Q: What does GGA-PBEsol give for the (0 0 1) facet of strontianite (SrCO<sub>3</sub>) (Pnma, orthorhombic) (8.4 Å film) (remark: doubtful)?
A: The calculated smallest valence-to-conduction band gap at the same k-point is 3.715 eV.

Task: estimate the r²SCAN result for CsCl-type LaZn (Pm-3m, cubic).
Answer: D(E) averaged from about 0.4 eV below to about 0.4 eV above E<sub>F</sub> 0.936 states/eV per atom

Q: What does GGA-PBEsol give for the (11-20) surface of CrNi3 (P-6m2) (7.4 Å film) (remark: doubtful)?
A: The mean distance to the closest neighbouring atom is 2.380 angstrom, the z<sub>max</sub> − z<sub>min</sub> of the slab's atomic positions is 6.308 angstrom and the shortest nearest-neighbor distance is 2.341 angstrom.

Q: What does GGA-PBE give for a neutral Re vacancy in WReO6 (P4/mmm) (32-atom cell, from the pure elements)?
A: The formation enthalpy is 12.46 eV.

Task: estimate the GGA-PBEsol result for the (0 1 0) HfZrO<sub>4</sub> surface (P2<sub>1</sub>/m, monoclinic) (3.6 Å film).
Answer: mean distance to the closest neighbouring atom 1.980 angstrom, z<sub>max</sub> − z<sub>min</sub> of the slab's atomic positions 1.921 angstrom and shortest nearest-neighbor distance 1.978 angstrom

Task: estimate the GGA-PBEsol result for Si3C2Ge (I-4m2).
Answer: cell parameter a 3.259 angstrom, unit-cell parameter c 14.90 angstrom, crystal density 3.797 g/cm³, mean distance to the closest neighbouring atom 1.990 angstrom and shortest nearest-neighbor distance 1.919 angstrom

Task: estimate the GGA-PBEsol result for an ultrathin sheet of MnNiCl<sub>4</sub>.
Answer: cell parameter a 3.512 angstrom, cell parameter along the b axis 6.090 angstrom, mean distance to the closest neighbouring atom 2.397 angstrom, distance between the outermost atomic planes 2.740 angstrom and avg. distance from Ni to its 6 NNs 2.380 angstrom

Task: estimate the GGA-PBE result for the (11-20) TiNbCN surface (R3m, rhombohedral) (6.2 Å film).
Answer: surface energy 2.81 J/m^2

Task: estimate the GGA-PBEsol result for Hf2ReIr (Fm-3m).
Answer: cell parameter a 6.465 angstrom

Q: What does GGA-PBE give for Ge<sub>3</sub>Sn<sub>3</sub>N<sub>8</sub> (P-6, hexagonal)?
A: The second-order elastic constant C<sub>44</sub> is 45.38 GPa and the highest phonon frequency at q = 0 for the cell used in the calculation is 818.3 cm⁻¹.

Q: What does GGA-PBEsol give for Mg<sub>3</sub>ZnSe<sub>2</sub>S<sub>2</sub> (Cm, monoclinic)?
A: The volume per atom is 23.4 Å³/atom.

Task: estimate the rev-vdW-DF2 result for a neutral S vacancy (next to 3 Ta) in TaWS4 (P-6m2) (24-atom cell, from the pure elements).
Answer: formation enthalpy 3.03 eV

Task: estimate the PBE+D3 result for the (0 1 0) BaSeS surface (Cc, monoclinic) (9.9 Å film).
Answer: E<sub>vac</sub> − E<sub>CBM</sub> 3.12 eV

Task: estimate the GGA-PBEsol result for the (1 1 0) CuAl<sub>3</sub> surface (P4/mmm, tetragonal) (9.8 Å film).
Answer: surface energy 1.30 J/m^2

Q: What does GGA-PBE give for a (010)-oriented slab of TaMo (about 9 Å thick ({110} on the underlying cubic axes), with Ti for the outermost Ta)?
A: The mean distance to the closest neighbouring atom is 2.713 angstrom, the distance between the outermost atomic planes is 6.848 angstrom and the substituent–host NN distance in the slab is 2.768 angstrom.

Task: estimate the SevenNet-l3i5 (machine-learned potential) result for Ge<sub>13</sub>Si (R3m, rhombohedral).
Answer: second-order elastic constant C<sub>44</sub> 27.25 GPa, ν (Hill average) 0.304 and empirically predicted hardness H<sub>V</sub> 4.347 GPa

Q: What does r²SCAN give for the (1 1 0) zincblende InBi surface (19.4 Å film)?
A: The work function is 4.26 eV.

Task: estimate the PBE+D3(BJ) result for an ultrathin sheet of In<sub>4</sub>Ga<sub>2</sub>Se<sub>5</sub>S (Cm, monoclinic) (2 layers).
Answer: cleaving energy 0.31 J/m^2

Q: What does GGA-PBE give for the neutral point defect Zr<sub>i</sub> in t-ZrO<sub>2</sub> (24-atom cell)?
A: The largest host-atom relaxation distance is 0.202 angstrom.

Q: What does GGA-PBE give for the (11-20) Ba<sub>2</sub>PCl surface (R-3m, rhombohedral) (9.2 Å film)?
A: The E<sub>vac</sub> − E<sub>CBM</sub> is 1.80 eV.

Task: estimate the HSE06@PBE result for the (0 1 0) Ga<sub>3</sub>Al<sub>2</sub>As<sub>5</sub> surface (Cm, monoclinic) (8.1 Å film).
Answer: ionisation energy 5.52 eV

Experimentally, MnTiO3 (R-3) has a volume of 10.89 Å³/atom (diffraction).
Q: What does PET-OMat-S (machine-learned potential) give for MnTiO3 (R3c) (remark: not the ground state)?
A: The volume per atom is 11.1 Å³/atom.

Q: What does GGA-PBEsol give for the (0 0 1) facet of molybdomenite (PbSeO<sub>3</sub>) (19.2 Å film)?
A: The E<sub>vac</sub> − E<sub>CBM</sub> is 2.78 eV.

Q: What does GGA-PBEsol give for CaPbTi<sub>2</sub>O<sub>6</sub> (Pmm2, orthorhombic)?
A: The calculated largest E<sub>g</sub> near the Fermi energy is 2.314 eV and the calculated gap between the highest occupied and lowest unoccupied levels is 2.314 eV.